How well do first-principles methods describe P-phase NaNbO3?

### Bulk modulus
| source | value | notes |
|---|---|---|
| DFT-r2SCAN | 119 GPa | calculated |
| experiment | 157.5 GPa | 298 K |

### Volume
| source | value | notes |
|---|---|---|
| LAK | 12.04 Å³/atom | calculated |
| PBE0 | 11.84 Å³/atom | calculated |
| DFT-PBEsol | 11.83 Å³/atom | calculated |
| DFT (LDA) | 11.4 Å³/atom | calculated |
| r²SCANh | 11.77 Å³/atom | calculated |
| DFT-PBE | 12.26 Å³/atom | calculated |
| PBE+D3 | 11.91 Å³/atom | calculated |
| r²SCAN+D4 | 11.78 Å³/atom | calculated |
| AM05 | 11.97 Å³/atom | calculated |
| B3LYP | 12.12 Å³/atom | calculated |
| DFT-r2SCAN | 11.86 Å³/atom | calculated |
| rVV10 | 12.18 Å³/atom | calculated |
| r²SCAN0 | 11.62 Å³/atom | calculated |
| DFT-HSE06 | 11.84 Å³/atom | calculated |
| experiment | 11.92 Å³/atom | diffraction |
| experiment | 11.88 Å³/atom | diffraction |

### Density
| source | value | notes |
|---|---|---|
| DFT-r2SCAN | 4.59 g/cm³ | calculated |
| HSE06+D3 | 4.75 g/cm³ | calculated |
| experiment | 4.55 g/cm³ | orthorhombic |
| experiment | 4.44 g/cm³ | lueshite |